Computed values

Compound & Symmetry & measured & Functional & Atomic volume [Å3/atom] \\
\hline
CuInSnS$_4$ thiospinel & Imma, No. 74 & - & r2SCAN+rVV10 & 20.5 \\
NiCo$_2$S$_4$ & C2/m, No. 12 & - & r2SCAN & 14.5 \\
Mg2Ni7 & C2/m & - & r2SCAN & 12.2 \\
La$_2$SbTe$_3$ & P4/nmm, No. 129 & - & r2SCAN+rVV10 & 31.5 \\
GdCoGa$_5$ & P4/mmm, No. 123 & - & r2SCAN & 17.1 \\
Ca$_2$CrO$_4$ & Pna2$_1$, No. 33 & - & r2SCAN+U & 12.8 \\
KSe16Ti12 & P-1 & - & r2SCAN & 21.3 \\
alpha-AlF$_3$ & R-3c, No. 167 & volume 10.92 Å³/atom (diffraction) & r2SCAN & 10.8 \\
Ti$_2$ZnN MAX phase & - & - & r2SCAN & 13.1 \\
Ni3FeS4 & P-43m & - & r2SCAN & 17.1 \\
In$_3$CrF$_6$ & Pnnm, No. 58 & - & r2SCAN+U & 17.9 \\
Sb3O4F & P2/c & - & r2SCAN+rVV10 & 15.9 \\
Ba$_2$CdTe$_3$ & Pnma, No. 62 & volume 37.20 Å³/atom (293 K, diffraction) & r2SCAN & 38.3 \\
15R-ZnS & R3m, No. 160 & volume 19.85 Å³/atom (15-layer polytype, diffraction) & HSE06+D3 & 19.2 \\
BeSnSb$_2$ & I-42d, No. 122 & - & r2SCAN+rVV10 & 27.8 \\
Ti$_5$S$_4$ & I4/m, No. 87 & - & r2SCAN & 16.4 \\
wurtzite GaAs & - & GaAs (F-43m): volume 22.59 Å³/atom (diffraction) & r2SCAN & 22.8 \\
NaSbI$_4$ & P2/c, No. 13 & - & r2SCAN+rVV10 & 39.1 \\
NaP5 & Pnma & - & r2SCAN & 21.1 \\
ordered ZnSe$_{0.5}$S$_{0.5}$ & P-4m2, No. 115 & - & r2SCAN & 21.1 \\
Ba$_2$Ni$_5$Ge$_4$ & C2/m, No. 12 & - & r2SCAN & 19.1 \\
ZnZrN$_2$ & I4$_1$/amd, No. 141 & - & r2SCAN & 11.6 \\
CuTaO$_3$ & C2/m, No. 12 & - & r2SCAN & 13.7 \\
Li$_2$BaTe$_2$ & Pnma, No. 62 & - & r2SCAN & 29.4 \\